Simulation summary

Q: What does r2SCANh give for the (1 0 0) face of KAgSb2S4 (C2) (film 13.6 angstroms in thickness)?
A: The E_vac − E_CBM is 3.07 eV.

Q: What does DFT (LDA) give for the (0 1 0) face of o-HfO2 (Pca21) (film 5.0 angstroms in thickness)?
A: The E_vac − E_CBM is 4.31 eV.
In the lab, HfO2 (phase not stated) shows an electron affinity of 2.5 eV.

Task: estimate the DFT (LDA) result for a two-dimensional structure of TlAlBr4 (C2/m) (N = 2 layers).
Answer: E_vac − E_CBM 4.22 eV

Q: What does vdW-DF-cx give for the (11-20) face of Ga3As2Sb (P3m1) (film 8.2 angstroms in thickness)?
A: The E_vac − E_CBM is 4.07 eV.

Q: What does DFT-PBEsol give for the (10-10) surface of wurtzite AlP (P63mc) (16.7 Å film)?
A: The E_vac − E_CBM is 3.97 eV.

Q: What does DFT-PBEsol give for the (1 1 0) face of zincblende InN (film 10.7 angstroms in thickness)?
A: The E_vac − E_CBM is 4.87 eV.
Experiment gives InN (P63mc) an electron affinity of 5.8 eV.

Q: What does DFT-r2SCAN give for the (11-20) face of In2GaAs3 (P3m1) (film 6.3 angstroms in thickness)?
A: The E_vac − E_CBM is 4.55 eV.

Q: What does DFT-r2SCAN give for the (11-20) face of CuPt-ordered InGaP2 (R3m) (film 4.0 angstroms in thickness)?
A: The E_vac − E_CBM is 3.58 eV.

Q: What does DFT-PBEsol give for the (010) surface of ZnGeN2 (P21/c) (9.6 Å film)?
A: The E_vac − E_CBM is 4.34 eV.

Q: What does rev-vdW-DF2 give for the (010) surface of Al4P3As (Cm) (3.9 Å film)?
A: The E_vac − E_CBM is 3.92 eV.

Task: estimate the DFT (LDA) result for the (1 1 1) face of vacancy-ordered double perovskite Rb2TeCl6 (film 18.3 angstroms in thickness).
Answer: E_vac − E_CBM 3.70 eV

Q: What does HSE06@PBE give for a two-dimensional structure of ZrSSe (P3m1) (N = 2 layers) (remark: doubtful: the k-mesh, or the interpolation on it, may be too coarse)?
A: The E_vac − E_CBM is 4.76 eV.

Task: estimate the PBE+D3(BJ) result for a sheet of Al2TeSe (R3m) (1 layer) (remark: doubtful).
Answer: E_vac − E_CBM 3.61 eV

Task: estimate the PBE+D3(BJ) result for a two-dimensional structure of Sb2S3 (R-3m) (N = 2 layers).
Answer: E_vac − E_CBM 5.11 eV

Q: What does DFT-PBEsol give for the (11-20) face of InGa2Al2As5 (R3m) (film 6.1 angstroms in thickness)?
A: The E_vac − E_CBM is 4.91 eV.

Q: What does RPBE+U give for the (11-20) surface of 9R-ZnS (R3m) (5.8 Å film)?
A: The E_vac − E_CBM is 3.27 eV.
Experiment gives ZnS (cubic, F-43m) an electron affinity of 3.9 eV (298 K).

Q: What does revPBE give for the (1 1 0) face of ZnSe (film 11.8 angstroms in thickness)?
A: The E_vac − E_CBM is 3.49 eV.
When the (110) surface of ZnSe (F-43m) is measured, the electron affinity is 4.12 eV ((110) face, photoemission ionisation energy minus band gap).

Q: What does DFT (LDA) give for the (1 1 0) face of chalcopyrite MgSiP2 (I-42d) (film 8.1 angstroms in thickness)?
A: The E_vac − E_CBM is 4.53 eV.

Task: estimate the DFT (LDA) result for a two-dimensional structure of Sn3ZnO4 (Pmm2) (N = 2 layers) (remark: doubtful).
Answer: E_vac − E_CBM 3.64 eV

Q: What does DFT-PBEsol give for the (11-20) face of InGa4P5 (R3m) (film 5.9 angstroms in thickness)?
A: The E_vac − E_CBM is 4.98 eV.

Task: estimate the PBE+D3(BJ) result for the (0001) face of alpha-quartz GeO2 (film 5.7 angstroms in thickness).
Answer: E_vac − E_CBM 6.16 eV

Q: What does HSE06@PBE give for a two-dimensional structure of gamma-GaSe (R3m) (N = 3 layers)?
A: The E_vac − E_CBM is 3.72 eV.
As measured, GaSe (phase not stated) has an electron affinity of 3.35 eV.

Q: What does DFT-PBE give for the (11-20) face of CdHgZn2S4 (P3m1) (film 7.9 angstroms in thickness)?
A: The E_vac − E_CBM is 4.13 eV.

Task: estimate the SCAN result for the (001) surface of rock-salt SnTe (Fm-3m) (6.3 Å film).
Answer: E_vac − E_CBM 3.37 eV
In experiments on SnTe (cubic, Fm-3m), the electron affinity is 4.5 eV (298 K).

Q: What does RPBE give for a (001) thin film of KO4Cl (~7 Å thick, outermost O replaced by Se)?
A: The E_vac − E_CBM is 4.52 eV.

Q: What does rev-vdW-DF2 give for a two-dimensional structure of In2TeSe (Cm) (1 ML)?
A: The E_vac − E_CBM is 4.49 eV.

Task: estimate the DFT-HSE06 result for a two-dimensional structure of Sb2Te3 (R-3m) (1 ML).
Answer: E_vac − E_CBM 4.08 eV

Q: What does DFT-r2SCAN give for the (11-20) face of AlBN2 (P3m1) (film 7.1 angstroms in thickness)?
A: The E_vac − E_CBM is 2.26 eV.

Q: What does optB88-vdW give for the (11-20) face of BaHfSbBi (R3m) (film 8.8 angstroms in thickness)?
A: The E_vac − E_CBM is 3.63 eV.

Task: estimate the DFT-PBEsol result for the (1 0 0) face of AlNO4 (P21) (film 3.9 angstroms in thickness).
Answer: E_vac − E_CBM 2.77 eV

Task: estimate the DFT-r2SCAN result for the (1 1 0) face of CdGeP2 chalcopyrite (film 6.1 angstroms in thickness).
Answer: E_vac − E_CBM 4.74 eV
In experiments on CdGeP2 (chalcopyrite, I-42d), the electron affinity is 3.98 eV.

Q: What does DFT-r2SCAN give for the (110) surface of zinc-blende GaP (F-43m) (3.8 Å film)?
A: The E_vac − E_CBM is 3.70 eV.
Experiment gives the (110) surface of GaP (F-43m) an electron affinity of 3.45 eV (single crystal, (110) face, cleaved surface, approximate preliminary value, photoemission).